Compound; Space group; Case; Functional; Remark; Result; observed
Cs3Li3As2; R-3m; substitutional Pb impurity at the Li site (Pb_Li), 1 in every 12 substituted; hybrid DFT (HSE06); -; "calculated HOMO-LUMO gap 0.858 eV; net spin magnetic moment per cell 1 μB; max. atomic spin moment m_s 0.193 μB"; -
TiNbMo6; P4/mmm; neutral Ti vacancy (V_Ti), 32 atoms/cell; DFT (r2SCAN); -; DOS within ~0.4 eV of E_F 0.708 states/eV per atom; -
Ra2Sn; Fm-3m; (111) facet, t_film = 4.9 Å; hybrid DFT (HSE06); -; ionization potential (IP) 2.33 eV; -
Heusler ScNi2Ga; -; -; DFT (r2SCAN); -; volume 13.4 Å³ per atom; volume 13.67 Å³/atom (diffraction)
TaSiGe2; P-4m2; -; vdW-DF; doubtful: the cell and its end members may not have kept one structure; mixing enthalpy with respect to F-43m SiGe and F-43m TaGe 142.5 meV per atom; -
Sr3Au2Sn; P4/mmm; (101) facet, t_film = 7.2 Å; DFT-PBEsol; -; WF 3.17 eV; -
magnesium germanium arsenide; I-42d; -; LDA+U; -; "calculated widest gap in the density of states around E_F 0.613 eV; calculated HOMO-LUMO gap 0.613 eV"; -
Mo5S7SeTe2; -; substitutional I impurity at the Te site (I_Te) (site 2 of 2) in a sheet, x_I = 16.7%; WC; doubtful; electron affinity 4.30 eV; -
Au2Cu; -; (001)-oriented slab, film thickness ~11 Å; hybrid DFT (HSE06); -; WF 4.92 eV; -
Ge2Si; I4_1/amd; (101) facet, film thickness: 7.7 Å, termination: H; DFT (LDA); -; calculated E_g 1.16 eV; -
bismuth; P6_3/mmc; (11-20) facet, t_film = 10.7 Å; PBEsol+D3(BJ); -; calculated E_g 0.00 eV; Bi (phase not stated): band gap 0.8 eV (monolayer, planar honeycomb bonded to SiC(0001), topologically nontrivial gap)
TaWMo; Fmm2; -; DFT (r2SCAN); -; volume 16.5 Å³ per atom; -
Mg4Cd4S4Te3Se; I4/mmm; -; DFT-PBEsol; -; K_0 67 GPa; -
InAlTe2S; Cm; -; PBEsol+D3; doubtful: it includes the strain energy of another functional's geometry; mixing enthalpy with respect to Cmc21 InAlS3 and Cmc21 InAlTe3 50.53 meV per atom; -
Hf3MoRu2; P4/mmm; (110) surface, 9.1 Å film; MACE-MPA-0 (machine-learned potential); -; surface energy per unit area 2.14 J/m2; -
Al3C; R-3m; substitutional Si impurity at the Al site (Si_Al) (12-fold site), 1 in every 21 substituted; DFT (r2SCAN); -; "unit cell dimension a 3.049 Å; lattice parameter c 19.74 Å; mean dopant-site bond length (CN = 12) 2.946 Å; relative variation of the volume per atom -0.721 %"; -